First-principles data

When YMgScS4 in Imma is calculated with r2SCAN meta-GGA, the net magnetization is 0.00 μB per atom. When tetragonal Cu2CdTiTe4 in P-42m is calculated with r2SCANh, the volume is 29.3 A^3/atom. We ran r2SCAN0 on HoGeF7 in P21/c and found that its volume is 12.6 A^3/atom. We ran HSE06, on the structure from r2SCAN+rVV10 on Li3Ti4PdPt3In3Sn in R3m and found that its electronic contribution to the relative permittivity at the HSE06 level is 18.94. We ran DD-RSH-CAM with spin-orbit coupling on orthorhombic lead aluminate (PbAl2O4) in Ama2 and found that its computed electronic band gap is 5.97 eV. We ran r2SCAN meta-GGA on tetragonal NaFeS2 in I-42d and found that its volume is 22.9 A^3/atom. Experimentally, NaFeS2 (I222) has a volume of 22.84 Å³/atom (diffraction). We ran r2SCAN meta-GGA on rhombohedral LiYS2 in R-3m and found that its volume is 20.4 A^3/atom. When cubic LaPdBi in F-43m (temperature: 300, bands: hse06, carriers: holes, doping: 19) is calculated with AMSET without the carriers' screening of phonons (r2SCAN's bands fitted to HSE06's, with spin-orbit coupling), the Seebeck coefficient calculated with AMSET at 300 K and a hole concentration of 10¹⁹ cm⁻³ is 192 μV K⁻¹, the p-type PF_max (AMSET, 300 K) is 30.7 μW/(cm K²), the p-type PF_max (AMSET, best axis, 300 K) is 30.7 μW/(cm K²), the ratio of the maximum p-type power factor along the best axis to the worst-axis power factor at the same carrier concentration (AMSET, 300 K) is 1.0 and the peak p-type ZT at 300 K with an assumed lattice thermal conductivity is 0.63. We ran HSE06 hybrid DFT on Cs2MgCd2Te4 in Pnma and found that its computed electronic band gap is 2.70 eV. When orthorhombic Lu2CrTh3O12 in Cmme is calculated with HSE06 hybrid DFT, the computed lowest direct bandgap is 3.57 eV. When rhombohedral Y3ONS2 in R3m is calculated with HSE06 hybrid DFT, the net magnetization is 0.00 μB per atom. We ran r2SCAN, for the best-conducting or the mean polarisation on cubic MgCu2 in Fd-3m and found that its lowest plasmon energy for the most conductive or the average polarisation is 11.10 eV.